First-principles data

At the PBEsol level, CaMgGe2Si2 (R3m) (-3% uniaxial strain along [1-100]) shows a density of states within about 0.2 eV of the Fermi level of 0.217 states/eV per atom, an energy relative to the unstrained cell of 5.982 meV/atom and a uniaxial stress, positive in tension of -3.000 GPa.

According to PBE, ZrSi (Fm-3m) has a volume of 19.6 Å³/atom. Measurements on ZrSi (Cmcm) find a volume of 17.49 Å³/atom (diffraction).

According to r²SCAN, TiSiO4 (P-6m2) (remark: without LO-TO splitting) has a highest zone-center phonon frequency of 1207 cm-1.

According to GFN1-xTB (tight binding), BiTe (F-43m) has an energy relative to the P-3m1 structure of 820.8 meV/atom.

At the PBE level, VNb2TaSe8 (Cmmm) shows a density of 6.258 g/cm³, a mean distance to the nearest neighbour of 2.524 Å, a lattice constant a of 8.893 Å, a lattice constant b of 8.908 Å, a lattice constant c of 7.031 Å and a mean distance from the Se site to its 3 nearest neighbours of 2.566 Å.

At the r²SCAN level, Ti2Ru3RhAl2 (P4/mmm) (-1% biaxial strain in the (001) plane) shows a density of states within about 0.2 eV of the Fermi level of 0.290 states/eV per atom, an energy relative to the unstrained cell of 4.624 meV/atom and a mean in-plane stress, positive in tension of -4.782 GPa.

At the r²SCAN level, Rb2SnBrClI4 (I4mm) (remark: doubtful) shows a hole mass (harmonic mean over directions) of 0.838 m_e.

According to PBE+D3, ordered InAl0.5Ga0.5O3 (Cm) has a calculated band gap of 2.15 eV.

At the PBE level, Ti2HfCN2 (P3m1) (+2% uniaxial strain along [0001]) shows a volume of 10.7 Å³/atom.

At the WC level, ZrN (P63/mmc) (remark: doubtful) shows a mean Fermi velocity of 4.753 10⁵ m/s.

At the r2SCAN+rVV10 level, ordered Zn0.75Hg0.25Te (R3m) (remark: doubtful: it includes the strain energy of another functional's geometry) shows a formation energy of -0.42 eV/atom.

According to PBEsol, AlB2N2P (P3m1) (remark: without LO-TO splitting) has a highest zone-center phonon frequency of 980 cm-1.

At the PBE+D3(BJ) level, Cu2Cl3 (R-3c) shows a density of states within about 0.2 eV of the Fermi level of 0.575 states/eV per atom, a spin polarisation near the Fermi level of -99.50 % and a largest spin moment on one atom of 0.311 μB.

According to PBE+U, K2Nb4V2O13 (C2/m) has a volume of 14.6 Å³/atom.

According to PBE, Ba2SrZr3O9 (Pmm2) has a mean electron effective mass of 0.54 m_e.

At the rVV10 level, PbSe (I4/mmm) shows a volume of 30.3 Å³/atom. When PbSe (Fm-3m) is measured, the volume is 28.45 Å³/atom (120 K, diffraction).